Computed values

## RhCo intermetallic (P-6m2)
DFT-LDA results
atomic volume: 12 Å3/atom

## titanium(IV) oxide (TiO2) (P3_121)
DFT (PBE) results
atomic volume: 20 Å3/atom
experimental value: TiO2 (P42/mnm): volume = 10.38 Å³/atom (diffraction)

## Co2HfSi2 (cobalt hafnium silicide) (I4/mmm), -4.5% biaxial strain in the (001) plane
MACE-MPA-0 (machine-learned potential) results
atomic volume: 13 Å3/atom

## Li4Ag2ZnGa (R3m)
DFT (PBEsol) results
atomic volume: 15 Å3/atom

## Ti2TaVS8 (titanium tantalum vanadium sulfide) (Cmm2), +1% biaxial strain in the (100) plane
DFT (PBEsol) results
atomic volume: 19 Å3/atom

## InAlO3 (indium aluminum oxide) (R3m)
PBE+D3(BJ) results
atomic volume: 12 Å3/atom

## Yb2SO (P4/mmm), +2% biaxial strain in the (001) plane
DFT (PBEsol) results
atomic volume: 18 Å3/atom

## Fe2PtNi (Pmmm)
EAM (force field) results
atomic volume: 12 Å3/atom

## CoAuC2Se2 (Pc), -0.5% biaxial strain in the (001) plane
DFT (PBE) results
atomic volume: 14 Å3/atom

## PbSi7C8 (R3m), -0.5% biaxial strain in the (0001) plane
PET-OMat-S (machine-learned potential) results
atomic volume: 11 Å3/atom

## Li3VO4 (Pmn21), at 12 GPa
PET-MAD-S 1.6 (machine-learned potential) results
atomic volume: 9 Å3/atom
experimental value: Li3VO4 (Pmn21) at ambient pressure: volume = 10.65 Å³/atom (diffraction)

## Cu3Ga intermetallic (Pm-3m)
DFT (PBEsol) results
atomic volume: 12 Å3/atom